DFT results

| Crystal | Symmetry | Case | Theory | Remark | Volume [Å³/atom] | measured |
|---|---|---|---|---|---|---|
| Sn3GeO8 | C2/m | -4.5% uniaxial strain along [100] | MACE-MPA-0 (machine-learned potential) | - | 11.6 | - |
| WTi3O8 | C222 | +1.5% biaxial strain in the (010) plane | PBEsol | - | 11.7 | - |
| ZnO | P42/mnm | +1% uniaxial strain along [001] | SevenNet-l3i5 (machine-learned potential) | - | 13.0 | unstrained ZnO (P63mc): volume = 11.90 Å³/atom (298 K, diffraction) |
| Ge5STe4 | I4/mmm | - | PBE | - | 25.9 | - |
| Ba2NbSnO6 | P4/mmm | -0.75% biaxial strain in the (001) plane | PET-MAD-S 1.6 (machine-learned potential) | - | 13.9 | - |
| Co1 Fe2 Ni1 | Fm-3m, #225 | at 6 GPa | EAM (force field) | - | 11.1 | - |
| Li2 Mn3 O8 Sb1 | C2/m, #12 | - | PBE | - | 11.2 | - |
| As2 Fe1 Mo1 | Pmn2₁, #31 | -3% biaxial strain in the (100) plane | PBE | - | 15.0 | - |
| rock-salt YS | Fm-3m | - | PET-OMAD-S (machine-learned potential) | - | 20.3 | volume = 20.65 Å³/atom (diffraction) |
| N8 Nb4 Ta3 Zr1 | P3m1, #156 | +0.75% biaxial strain in the (0001) plane | PBE | - | 11.0 | - |
| Se (elemental selenium) | P3₁21, #152 | - | r2SCAN+D3(BJ) | doubtful: it relaxed to a cell whose proportions differ from the given one's by over 8% | 26.8 | volume = 26.10 Å³/atom (diffraction) |
| Al1 B1 N1 P1 | Amm2, #38 | - | rVV10 | - | 15.8 | - |
| CuNi2O4 | Fd-3m | +1.6% biaxial strain in the (001) plane | MACE-MPA-0 (machine-learned potential) | - | 10.1 | - |
| Ga1 S2 Sb1 Te1 | Imm2, #44 | at 2 GPa | PET-OMAD-S (machine-learned potential) | - | 26.8 | - |
| Ge3 S1 Se1 Te1 | P3m1, #156 | -2.25% biaxial strain in the (11-20) plane | LDA | - | 21.3 | - |
| Co5 Pd1 | P-6m2, #187 | - | PBE | - | 11.7 | - |